Calculated properties

rock-salt BaSe (Fm-3m)
functional: PBEsol
lattice constant a: 6.557 Å
density: 5.095 g/cm³
mean distance to the nearest neighbour: 3.279 Å
shortest distance from Se to its first shell of neighbours: 3.279 Å
longest distance from Se to its first shell of neighbours: 3.279 Å
observed: a = 6.595 Å (quoted experimental value), density 5.02 g/cm³ (cubic, 298 K)